First-principles data

BLYP gives Ca1 Fe1 Ge2 Ir1 (I-4m2) (remark: doubtful: it includes the strain energy of another functional's geometry) a ΔEf of -0.37 eV atom⁻¹.

Stillinger-Weber (force field) predicts that HgS (R3m) has a single-crystal elastic constant C44 of 21.88 GPa, a polycrystalline Poisson's ratio ν (Hill average) of 0.342, a longitudinal wave velocity of the polycrystalline aggregate of 3.623 km s⁻¹, a polycrystalline transverse sound velocity of 1.775 km s⁻¹ and a Debye temperature ΘD from the average sound velocity of 202.7 K. In the lab, HgS (cinnabar, P3121) shows a longitudinal speed of sound of 2.4 km/s and a transverse speed of sound of 1.27 km/s. In the lab, HgS (phase not stated) shows a Debye temperature of 152 K (calorimetric, extrapolated to 0 K).

DFT-PBEsol predicts that tetragonal scheelite bismuth vanadate ((001) plane strained biaxially by -0.8%) has a cell volume per atom of 12.5 Å^3/atom. As measured, unstrained BiVO4 (Pbcn) has a volume of 13.51 Å³/atom (diffraction).

WC predicts that manganese aluminum (MnAl) (P4/mmm) (↑↑↓) has a density of electronic states g(E) within roughly 0.4 eV on either side of the Fermi level of 0.735 states/eV per atom, a spin polarisation of the electronic states near the Fermi level of 2.51 %, a max. atomic spin moment ms of 2.602 μB and an energy relative to the ferromagnetically initialized state of 101.5 meV per Mn atom. Experiment gives MnAl (τ, P4/mmm) an ordered moment of 1.94 μB (for Mn).

PET-OMat-S (machine-learned potential) gives Co3 Ge3 Mo1 Si1 (P1) (at a pressure of 2.5 GPa) a cell volume per atom of 13.0 Å^3/atom.

PBEsol+DMFT predicts that Cu2 Mg1 O3 (Cmmm) has a computed Eg of 0.43 eV. As measured, Cu2 Mg1 O3 (Pmmn) has a band gap of 1.0 eV.

DFT-r2SCAN predicts that As2 Cd6 Sr1 (P4/mmm) (at a pressure of 3 GPa) (remark: doubtful) has a density of electronic states g(E) within roughly 0.2 eV on either side of the Fermi level of 0.373 states/eV per atom.

DFT-HSE06 predicts that ordered MgSn0.5Ge0.5P2 (I-4) has a CBM effective mass of 0.39 m_e.

DFT (LDA) gives carbon dioxide (CO2) (Pa-3) a lowest ω_opt(Γ) (< 0 if imaginary) of 85.18 1/cm.

DFT (LDA) predicts that In5AlAs4Sb2 (Pmm2) (remark: doubtful: it includes the strain energy of another functional's geometry) has a ΔEf of -0.17 eV atom⁻¹.

PET-OMat-S (machine-learned potential) gives Cr1 Mg4 S1 Te4 (I-4) (remark: doubtful: it relaxed to a cell whose proportions differ from the given one's by over 8%) a cell volume per atom of 31.2 Å^3/atom.

DFT-HSE06 predicts that a 2D sheet of magnesium chloride (MgCl2) (in-plane strain: +1%, biaxial) has a CBM effective mass of 0.40 m_e.